1. Ni3MnO4 (space group Cmmm): r²SCAN+U magnetic moment 0.00 μB/atom
2. NaCuHfSe3 (space group Cmcm): r²SCAN+rVV10 V/N 21.3 Å³/atom [measured: NaCuHfSe3 (Pnma): volume = 22.00 Å³/atom (diffraction)]
3. La3SiCl3 (space group Pm-3m): r²SCAN+rVV10 magnetic moment 0.00 μB/atom
4. Co8S9Cl60 (space group C2): r2SCAN V/N 24.2 Å³/atom
5. rhombohedral Bi2Se3: HSE06 calculated minimum direct band gap 0.88 eV [measured: band gap = 0.27 eV (tetradymite, 298 K)]
6. La2Cd (space group I4/mmm): r2SCAN magnitude of the spin polarisation of the Fermi-level density of states 2 %
7. Pb(NO3)F (space group Amm2), wavelength: 1064: at 1064 nm, r²SCAN carried to HSE06's gap by Miller's rule effective NLO coefficient at 1064 nm for optimised phase-matching angles 7.75 pm/V, d_eff²/n³ for phase-matched SHG at 1064 nm 9.87 pm²/V², orientationally averaged second-order non-linear coefficient d for a 1064 nm pump 6.10 pm/V, maximum second-order NLO coefficient d with the second harmonic co-polarized with the 1064 nm pump 9.85 pm/V
8. GeAsSe (space group Amm2): HSE06 calculated minimum direct band gap 1.06 eV
9. TiS2 (space group P-3m1): r2SCAN mass density 3.07 g cm⁻³, energy above the lowest-energy combination of other phases -33 meV/atom, cohesive energy (E_coh) 5.03 eV/atom [measured: density = 3.22 g/cm³ (hexagonal), cohesive energy = 4.94 eV per atom (heats of formation)]
10. LiW3O9 (space group P4/mmm): r2SCAN RMS Fermi velocity vF,rms 7.48 10⁵ m/s
11. SrCaTl14 (space group P4mm): PBEsol mean linear thermal expansion coefficient at 300 K (full QHA, PBEsol) 42.7 ppm/K, degree of compensation of positive thermal expansion by NTE modes at T = 300 K, calculated with PBEsol 0.0 %, adiabatic compression heating coefficient at 300 K calculated with PBEsol 18.7 K/GPa
12. PrTiN2 (space group Pmmn): r2SCAN V/N 13.7 Å³/atom
13. VO2F (space group C2/m): r2SCAN calculated band gap 2.98 eV
14. Hg2InSe3I (space group P21): r²SCAN+rVV10 mass density 6.82 g cm⁻³, cohesive energy (E_coh) 2.38 eV/atom
15. Cs2PbB2O5 (space group C2): r2SCAN magnetic moment 0.00 μB/atom
16. V2CrOs2Si (space group P-3m1): r2SCAN maximum atomic magnetic moment μ_max 0.79 Bohr magnetons, magnetization 0.02 T, magnitude of the spin polarisation of the Fermi-level density of states 56 %
17. LuHf2Ru3Si3 (space group Ima2): r²SCAN+rVV10 current spin polarization (I_maj − I_min)/(I_maj + I_min) 0.0 %, RMS Fermi velocity vF,rms 3.67 10⁵ m/s, lowest plasma frequency ωp along any direction 1.24 eV, resistivity × mean free path (ρλ) 26.4 10⁻¹⁶ Ω m², minimum ρλ over the transport axes 11.1 10⁻¹⁶ Ω m², ρλ figure of merit along the least favorable axis 96.7 10⁻¹⁶ Ω m²
18. NaZn2ScS4 (space group P-3m1): r2SCAN formation energy -1.46 eV/atom
19. CeThRu4B4 (space group F222): r2SCAN mass density 9.21 g cm⁻³, energy above the lowest-energy combination of other phases -4 meV/atom, cohesive energy (E_coh) 6.61 eV/atom, Fermi-level density of states 0.53 per eV per atom
20. Tl2TeCl6 (space group Fm-3m): r2SCAN ion-clamped dielectric constant (r²SCAN) 4.25
21. K2Ta2WO9 (space group P3): r2SCAN V/N 13.4 Å³/atom
22. CdZnGe2O6 (space group R-3), start: r²SCAN: GW (G0W0 from r²SCAN) calculated band gap 4.29 eV
23. Cs2TlBiF6 (space group R-3): r²SCAN+rVV10 mass density 5.87 g cm⁻³, cohesive energy (E_coh) 3.82 eV/atom
24. alpha-ZrNI (space group Pmmn): HSE06+D3 V/N 23.1 Å³/atom